{"compound": "orthorhombic RhIrO4", "space_group": "Cmmm", "method": "PBEsol", "lowest optical phonon at the zone centre (negative if imaginary) [cm⁻¹]": 156.0}
{"compound": "SrCaPBr", "space_group": "P4/mmm", "system": "(110) surface, 12.3 Å film", "method": "PBE", "ionization energy [eV]": 2.84}
{"compound": "Heusler Ni2MnSn", "measured": "saturation moment per atom = 1.012 μB (saturation magnetisation)", "method": "PBE", "magnetic moment [μB per atom]": 1.03}
{"compound": "Ti2SiGe", "space_group": "C2/m", "system": "(010) surface, 9.1 Å film", "method": "r2SCAN+rVV10", "work function [eV]": 4.22}
{"compound": "monoclinic ordered InTe0.5Se0.25S0.25", "space_group": "Cm", "method": "rev-vdW-DF2", "volume [Å³ per atom]": 32.2}
{"compound": "monoclinic InGaAlN3", "space_group": "P2_1", "method": "PBEsol", "formation energy [eV per atom]": -0.71}
{"compound": "orthorhombic TiSi(010) surface", "space_group": "Cmmm", "system": "8.4 Å film", "method": "AM05", "density of states within about 0.2 eV of the Fermi level [states/eV per atom]": 0.880}
{"compound": "orthorhombic TiGeO4(010) surface", "space_group": "Cmmm", "system": "9.6 Å film", "method": "PBEsol", "mean distance to the nearest neighbour [Å]": 1.881, "distance between the film's outermost nuclei [Å]": 8.925, "shortest distance between two atoms [Å]": 1.812}
{"compound": "wurtzite ZnSe", "space_group": "P63mc", "system": "(10-10) surface, 6.9 Å film", "measured": "ZnSe (F-43m): surface energy = 0.6 J/m² ((110) face, fracture energy, fracture experiments)", "method": "PET-OMat-S (machine-learned potential)", "surface energy [J/m²]": 0.26}
{"compound": "rhombohedral InSe", "space_group": "R3m", "system": "freestanding sheet, 2 layers", "method": "PBE+D3(BJ)", "cleavage energy [J/m²]": 0.31}
{"compound": "tetragonal LaOF", "space_group": "P4/nmm", "system": "neutral missing oxygen atom, 24-atom cell, from the pure elements", "method": "PBEsol", "formation energy [eV]": 6.97}
{"compound": "β-Ge3N4(0001) surface", "system": "6.2 Å film", "method": "PBEsol", "calculated smallest direct gap [eV]": 1.221}
{"compound": "tetragonal CoPtPdNi", "space_group": "P4mm", "method": "PBEsol", "calculated band gap [eV]": 0.00}
{"compound": "galena (PbS)", "space_group": "Fm-3m", "system": "(001) surface, 5.9 Å film", "measured": "bulk PbS (cubic, Fm-3m): band gap = 0.41 eV (298 K)", "method": "HSE06@PBE", "calculated band gap [eV]": 2.30}
{"compound": "V2SiN2S2", "space_group": "P-6m2", "system": "under -2.4% of biaxial strain in the (0001) plane (on the ordered crystal's own axes)", "method": "PBE", "lattice constant a [Å]": 2.948, "lattice constant c [Å]": 10.46}
{"compound": "rhombohedral CdSnAs2(11-20) surface", "space_group": "R-3m", "system": "8.0 Å film", "method": "PBEsol", "surface energy [J/m²]": 0.58}
{"compound": "monoclinic Sn2SiGe3(010) surface", "space_group": "Cm", "system": "6.3 Å film, hydrogen-capped", "method": "PBE", "ionization energy [eV]": 4.38}
{"compound": "tetragonal ordered Hf0.5Zr0.5NbO4", "space_group": "P422", "system": "neutral missing niobium atom, 24-atom cell, from the pure elements", "method": "PBE", "formation energy [eV]": 2.34}
{"compound": "rhombohedral GaVC2", "space_group": "R3m", "method": "PBEsol", "remark": "without LO-TO splitting", "highest zone-center phonon [cm⁻¹]": 802}
{"compound": "cubic AgSe(110) surface", "space_group": "F-43m", "system": "6.3 Å film", "method": "PBE", "work function [eV]": 5.71}
{"compound": "orthorhombic Co2Cu3(001) surface", "space_group": "Immm", "system": "18.9 Å film", "method": "EAM (force field)", "surface energy [J/m²]": 2.32}
{"compound": "ordered Hf0.5Zr0.5Si", "system": "(100)-cut slab, about 11 Å thick (on the ordered crystal's own axes), with Sc for the outermost Zr", "method": "r2SCAN", "work function [eV]": 3.55}
{"compound": "Zr2CO", "space_group": "P4/mmm", "system": "neutral O interstitial, 32-atom cell", "method": "r2SCAN", "density of states within about 0.4 eV of the Fermi level [states/eV per atom]": 0.303}
{"compound": "KAlF4", "space_group": "I-4m2", "system": "(100) surface, 18.3 Å film", "method": "LDA", "ionization energy [eV]": 9.20}